DFT results

[GGA-PBEsol] dolomite (CaMgC2O6), uniaxial [0001] strain of +1.5%: lowest zone-center optical phonon frequency (negative if imaginary) = 147.2 cm^-1, κl,avg (300 K) = 6.694 W/m·K, lattice thermal conductivity κ⊥ (normal to c) at 300 K = 7.106 W/m·K, lattice thermal conductivity κL along c at 300 K = 5.870 W/m·K, directionally averaged lattice thermal conductivity at 300 K without isotope scattering = 6.735 W/m·K; vs expt.: unstrained CaMgC2O6 (dolomite, R-3): thermal conductivity = 5.5 W/(m K) (polycrystal, 298 K), thermal conductivity = 4.7 W/(m K) (single crystal, in the basal plane, 298 K), thermal conductivity = 4.3 W/(m K) (single crystal, along c, 298 K)
[TPSSh] HfSi2C3 (space group No. 25): computed energy gap = 0.8 eV
[HSE] Cu2PS4 (space group No. 121), -1.2% equibiaxial strain in (001) (remark: doubtful: it relaxed to a cell whose proportions differ from the given one's by over 8%): V/N = 20 Å³ per atom
[LDA+U+SOC] ScPt5Al2 (space group No. 139): density of states N(E) averaged over approximately EF ± 0.2 eV = 0.213 states/eV per atom
[GGA-PBEsol] GaAlB3N5 (space group No. 160), pressurized to 10 GPa: V/N = 8 Å³ per atom
[HSE] RbK3Cu4O4 (space group No. 44): average distance between Rb and its 2 nearest neighbours = 2.742 Å
[MACE-MPA-0+D3(BJ) (machine-learned potential)] Rb2K2Sr3CaBi4 (space group Fmm2): V/N = 42 Å³ per atom
[PET-OMAD-S (machine-learned potential)] BeCdSn2P4 (space group I-4): lowest zone-center optical phonon frequency (negative if imaginary) = 74.10 cm^-1, κl,avg (300 K) = 17.32 W/m·K, lattice thermal conductivity κ⊥ (normal to c) at 300 K = 17.84 W/m·K, lattice thermal conductivity κL along c at 300 K = 16.28 W/m·K, directionally averaged lattice thermal conductivity at 300 K without isotope scattering = 18.31 W/m·K
[LDA] Ba2AgCu (space group R3m) (remark: without LO-TO splitting): highest optical phonon frequency at Γ = 190 cm^-1
[GGA-PBEsol] dinickel boride (Ni2B) (space group No. 140), -2% equibiaxial strain in (001): V/N = 8 Å³ per atom; vs expt.: unstrained Ni2B (I4/mcm): volume = 8.82 Å³/atom (diffraction)
[LDA (VWN)] TaRuRhCu (space group Pmmm): density of states N(E) averaged over approximately EF ± 0.2 eV = 0.927 states/eV per atom, mean carrier speed at the Fermi energy = 2.718 10⁵ m/s
[LDA] SrPdAlSi2 (space group No. 119): computed energy gap = 0.0 eV
[GGA-PBEsol] Ca2CuZn3 (space group No. 166): lowest zone-center optical phonon frequency (negative if imaginary) = 103.8 cm^-1, phonon-limited in-plane resistivity ρab at 300 K = 14.48 uOhm cm, ρc (phonon-limited, 300 K) = 17.31 uOhm cm, electron-phonon coupling strength λ = 0.398, electronic mean free path at T = 300 K = 7.842 nm
[GW (G₀W₀@r²SCAN)] Sr2BiI (space group No. 166), same cell size and shape as Ca2BiI: computed minimum vertical band gap = 1.794 eV
[mBEEF] Ti2NbCu6 (space group No. 191): V/N = 13 Å³ per atom
[GGA-PBEsol] InGa3AsBi3 (space group No. 160): V/N = 31 Å³ per atom